DFT results

| formula | space group | case | method | remark | result | observed |
|---|---|---|---|---|---|---|
| Al32C | Pm-3m | spin-paired calculation | r²SCAN | - | volume 16 Å³ per atom | - |
| FeRh6In3 | P21/m | (20-1) surface | r²SCAN | - | work function 4.5 eV | - |
| CuNi2O4(001) slab | C2/m | - | r²SCAN | - | surface energy 0.8 J/m² | - |
| orthorhombic perovskite PrGaO3(121) slab | - | - | r²SCAN | 4f levels left out | ionization potential 6.6 eV | - |
| Li5GaGe2O8 | Pc | - | r²SCAN | - | density 3.73 g/cm³; energy above competing phases 12 meV/atom; cohesive energy 4.72 eV/atom | - |
| BaMg2O3 | Immm | - | r²SCAN | - | depth of the self-trapped hole's level 1.48 eV; hole self-trapping energy 0.38 eV | - |
| Ba4CeO6 | R-3c | - | r²SCAN+rVV10 | - | volume 19 Å³ per atom | - |
| CdGa4P4S(11-20) slab | R3m | - | r²SCAN+rVV10 | - | semilocal electron affinity 3.67 eV; semilocal ionisation energy 5.53 eV | - |
| TaNbSe | P4/nmm | - | r²SCAN | - | elongation of the equilibrium shape 1; flatness of the equilibrium shape 15.87; share of the equilibrium shape on its main form of face 89 %; sphericity of the equilibrium shape 0.34 | - |
| LaZrSbO6 | P312 | spin-paired calculation | r²SCAN | - | formation energy -2.9 eV per atom | - |
| Ca3Al2O6(010) slab | P1 | - | r²SCAN | - | surface energy 1.2 J/m² | - |
| In2Te2S | Cc | - | r²SCAN+rVV10 | - | formation energy -0.5 eV per atom | - |
| Y2ZrN3 | Immm | - | r²SCAN | - | volume 14 Å³ per atom | - |
| VCr2C2(001) slab | Cmcm | - | r²SCAN+rVV10 | - | surface energy 2.7 J/m² | - |
| K7Ca8Bi8CrCl48 | P1 | - | HSEsol | - | formation energy -1.8 eV per atom | - |
| Cu2HgIn2S5 | C2221 | - | r²SCAN | - | volume 22 Å³ per atom | - |
| Bi15O21(BO3) | P1 | (12-1) surface | r²SCAN | - | surface energy 0.2 J/m² | - |
| Tl5Nb2S4Cl9 | Immm | H interstitial | r²SCAN+rVV10, against HSE06's band edges | - | formation energy of interstitial H⁺ at the valence-band top 0.53 eV | - |
| BaHf(BO3)2 | R-3 | - | r²SCAN | - | volume 13 Å³ per atom | BaHf(BO3)2 (R3c): volume = 13.00 Å³/atom (295 K, diffraction) |
| Dy3Sb2Te | Immm | (103) surface | r²SCAN+rVV10 | - | work function 3.4 eV | - |
| B8 BaO | - | H interstitial | the study of a defect (r²SCAN, against HSE06's band edges) | - | defect's formation energy in mid-gap, under the growth that favours it 0.58 eV | - |
| LiCa2FeN2 | P42/mnm | - | r²SCAN | - | density 3.01 g/cm³; energy above competing phases 1 meV/atom; cohesive energy 4.09 eV/atom | - |
| Cu3Co3Te2O12 | I213 | - | r²SCAN+U | - | volume 11 Å³ per atom | - |
| Y4HfN5 | I4/m | Cl interstitial | r²SCAN | - | volume that one added Cl atom takes up 34.1 Å³; change of the cell's net moment with one Cl atom added 0.00 μB | - |
| NbRe(010) slab | Cmmm | - | PBEsol | - | surface energy 2.9 J/m² | - |
| beta-ZrSi(001) slab | Cmcm | - | PBEsol | - | work function 3.6 eV | - |
| Y4Ge3 | I-43d | - | r²SCAN+rVV10 | - | volume 24 Å³ per atom | - |
| PtSnTe | Pca21 | - | r²SCAN | - | density 10.46 g/cm³; energy above competing phases -93 meV/atom; cohesive energy 4.28 eV/atom | - |
| SrAg2In3 | C2/m | - | r²SCAN | - | volume 25 Å³ per atom | - |
| InAsSe | Pnma | - | r²SCANh | - | volume 28 Å³ per atom | - |
| SrCa2O3 | P-3m1 | - | G0W0 from r²SCAN (with r²SCAN's spin-orbit coupling added) | - | calculated least direct gap by G0W0 with spin-orbit coupling 6.32 eV; calculated excess of the least direct gap over the band gap by G0W0 with spin-orbit coupling 0.33 eV | - |
| 2H-LiNbSe2 | - | H interstitial | the study of a defect (r²SCAN, against HSE06's band edges) | - | defect's formation energy in mid-gap, under the growth that favours it 1.36 eV | - |